Simulation summary

CaOCl, neutral O vacancy defect (Vac_O) in a sheet, 24-atom cell | HISS | calculated width of the largest electronic gap close to E_F: 6.550 eV | calculated highest occupied to lowest unoccupied eigenvalue gap: 6.550 eV
MgAu2O4 in C2/c, neutral Mg vacancy, 28-atom cell | optPBE-vdW | calculated width of the largest electronic gap close to E_F: 1.519 eV | calculated highest occupied to lowest unoccupied eigenvalue gap: 0.000 eV
ordered Ba0.25Sr0.75O in Pm-3m | HSE | calculated width of the largest electronic gap close to E_F: 3.929 eV | calculated highest occupied to lowest unoccupied eigenvalue gap: 3.929 eV
ordered CdS0.25Se0.75 in Pm | r²SCAN | calculated width of the largest electronic gap close to E_F: 1.162 eV | calculated highest occupied to lowest unoccupied eigenvalue gap: 1.162 eV
ordered W0.75Mo0.25S2 in P-6m2, neutral antisite W on the Mo sublattice (W_Mo), 48-atom cell | GFN1-xTB (tight binding) (remark: doubtful: it relaxed to a cell whose proportions differ from the given one's by over 8%) | calculated width of the largest electronic gap close to E_F: 1.020 eV | calculated highest occupied to lowest unoccupied eigenvalue gap: 1.020 eV [observed: W0.75Mo0.25S2 (alloy, P63/mmc): optical gap = 1.9 eV (1 layer, reflectance contrast at room temperature)]
CsAlTe2 in I4/mcm, Ge-on-Al substitution (Ge_Al), 1 in 8 | HSE | calculated width of the largest electronic gap close to E_F: 0.984 eV | calculated highest occupied to lowest unoccupied eigenvalue gap: 0.581 eV | total magnetization of the cell: 1 Bohr magnetons | maximum site-projected spin moment: 0.133 Bohr magnetons
Ga8BiSe7 in P-3m1, middle pair | rVV10 (remark: doubtful) | calculated width of the largest electronic gap close to E_F: 0.226 eV
Pb7Se4Te3 in Immm, neutral Te vacancy defect (Vac_Te) (site 1 of 2), 28-atom cell | HSE | calculated width of the largest electronic gap close to E_F: 0.218 eV | calculated highest occupied to lowest unoccupied eigenvalue gap: 0.218 eV
HgZn5Se6 in R3 | HSE | calculated width of the largest electronic gap close to E_F: 1.894 eV | calculated highest occupied to lowest unoccupied eigenvalue gap: 1.894 eV
Ga7AlSe7S in P3m1, neutral antisite Ga on the Se sublattice (Ga_Se) (site 6 of 7), 48-atom cell | HSE06+D3(BJ) (remark: doubtful: the k-mesh, or the interpolation on it, may be too coarse) | calculated width of the largest electronic gap close to E_F: 0.770 eV | total magnetization of the cell: 0.500 Bohr magnetons | maximum site-projected spin moment: 0.098 Bohr magnetons
high-pressure delta-V2O5, Pt-on-vanadium substitution (Pt_V), 12.5% Pt | DD-PBE0 | calculated width of the largest electronic gap close to E_F: 1.220 eV | calculated highest occupied to lowest unoccupied eigenvalue gap: 0.786 eV | total magnetization of the cell: 1 Bohr magnetons | maximum site-projected spin moment: 0.295 Bohr magnetons [observed: undoped V2O5 (Pmmn): band gap = 2.35 eV]
Al2O3 in Pm, Cd-on-Al substitution (Cd_Al) (site 6 of 6), 1 in 12 | HSE12s | calculated width of the largest electronic gap close to E_F: 3.840 eV | calculated highest occupied to lowest unoccupied eigenvalue gap: 1.606 eV | total magnetization of the cell: 1 Bohr magnetons | maximum site-projected spin moment: 0.674 Bohr magnetons [observed: undoped Al2O3 (phase not stated): band gap = 8.8 eV]
Tl4SiS4 in Cc | HSEsol | calculated width of the largest electronic gap close to E_F: 2.377 eV | calculated highest occupied to lowest unoccupied eigenvalue gap: 2.377 eV [observed: Tl4SiS4 (phase not stated): band gap = 2.2 eV]
CuF3 in P6_322, neutral F vacancy defect (Vac_F), 24-atom cell | PBE0 (remark: doubtful) | calculated width of the largest electronic gap close to E_F: 2.002 eV | calculated highest occupied to lowest unoccupied eigenvalue gap: 2.002 eV | maximum site-projected spin moment: 1.209 Bohr magnetons
MgPb2Se3 in P-3m1, Br-on-Se substitution (Br_Se) (site 3 of 4), 1 in 18 | r²SCAN | calculated width of the largest electronic gap close to E_F: 0.334 eV | calculated highest occupied to lowest unoccupied eigenvalue gap: 0.000 eV
Be3ZnSe4 in P-43m, Cu-on-Zn substitution (Cu_Zn), 1 in 8 | HSE (remark: doubtful: the k-mesh, or the interpolation on it, may be too coarse) | calculated width of the largest electronic gap close to E_F: 2.794 eV
Rb4CdZnSn2 in C2/m, Ag substituting for Zn, 1 in 4 | r²SCAN (remark: doubtful: the moment doesn't fit the electron count, so bands are partly filled on this k-mesh) | calculated width of the largest electronic gap close to E_F: 0.384 eV | calculated highest occupied to lowest unoccupied eigenvalue gap: 0.000 eV
ordered Hf0.5Ti0.5S2 in P2_1/m | optB88-vdW | calculated width of the largest electronic gap close to E_F: 0.351 eV | calculated highest occupied to lowest unoccupied eigenvalue gap: 0.351 eV
Cs2SnSb2 in C2/c, neutral Sn vacancy defect (Vac_Sn), 30-atom cell | GGA-PBEsol | calculated width of the largest electronic gap close to E_F: 0.387 eV | calculated highest occupied to lowest unoccupied eigenvalue gap: 0.387 eV
NaHgSe in C2/m, neutral Xe interstitial (Xe_i), 24-atom cell | r2SCAN+D3(BJ) (remark: doubtful: the cell, or its vacuum, may be too small for this result) | calculated width of the largest electronic gap close to E_F: 1.258 eV | calculated highest occupied to lowest unoccupied eigenvalue gap: 1.258 eV
MgAl2Se4 in I-4, I-on-Se substitution (I_Se), 1 in 20 | optB88-vdW | calculated width of the largest electronic gap close to E_F: 2.566 eV | calculated highest occupied to lowest unoccupied eigenvalue gap: 0.000 eV
Mg2Cd2ZnS5 in Cm, Ag-on-Zn substitution (Ag_Zn), 1 in 5 | HSE | calculated width of the largest electronic gap close to E_F: 2.132 eV | calculated highest occupied to lowest unoccupied eigenvalue gap: 0.700 eV | total magnetization of the cell: 1 Bohr magnetons | maximum site-projected spin moment: 0.244 Bohr magnetons
Rb2MgCl2I2 in I4/mmm, Br-on-I substitution (Br_I), 1 in 10 | DD-PBE0 | calculated width of the largest electronic gap close to E_F: 5.977 eV | calculated highest occupied to lowest unoccupied eigenvalue gap: 5.977 eV
In5GaTeSe5, neutral antisite Te on the Se sublattice (Te_Se) (site 2 of 5) in a sheet, 36-atom cell | GGA-PBEsol | calculated width of the largest electronic gap close to E_F: 1.417 eV | calculated highest occupied to lowest unoccupied eigenvalue gap: 1.417 eV
stannite Cu2CdSiTe4 in I-42m, Br substituting for Te, 1 in 16 | HSE | calculated width of the largest electronic gap close to E_F: 0.754 eV | calculated highest occupied to lowest unoccupied eigenvalue gap: 0.754 eV | total magnetization of the cell: 1 Bohr magnetons | maximum site-projected spin moment: 0.219 Bohr magnetons
In2GaP2As in Cm, neutral As-on-In antisite (next to 1 As and 3 P), 36-atom cell | HSE | calculated width of the largest electronic gap close to E_F: 0.635 eV | calculated highest occupied to lowest unoccupied eigenvalue gap: 0.635 eV
thortveitite-type In2Ge2O7 | GGA-PBEsol | calculated width of the largest electronic gap close to E_F: 1.994 eV | calculated highest occupied to lowest unoccupied eigenvalue gap: 1.994 eV [observed: band gap = 4.43 eV]
In5P2AsSb2 in Cm, O substituting for P, 1 in 6 | r2SCAN+D3(BJ)-ATM | calculated width of the largest electronic gap close to E_F: 0.280 eV | calculated highest occupied to lowest unoccupied eigenvalue gap: 0.000 eV
Rb3LuP2O8 in P-3m1, neutral P vacancy defect (Vac_P), 42-atom cell | DD-RSH-CAM (remark: doubtful) | calculated width of the largest electronic gap close to E_F: 4.562 eV
MoPO4 in Cmcm | r²SCAN (remark: not the ground state) | calculated width of the largest electronic gap close to E_F: 1.104 eV | calculated highest occupied to lowest unoccupied eigenvalue gap: 1.104 eV
Cd3HgSe2Te2 in Cm, Sb-on-Te substitution (Sb_Te) (next to 2 Cd and 2 Hg), 1 in 8 | HSE | calculated width of the largest electronic gap close to E_F: 0.520 eV | calculated highest occupied to lowest unoccupied eigenvalue gap: 0.000 eV
Lu2MoO6 in I-42m | HSE | calculated width of the largest electronic gap close to E_F: 5.055 eV | calculated highest occupied to lowest unoccupied eigenvalue gap: 5.055 eV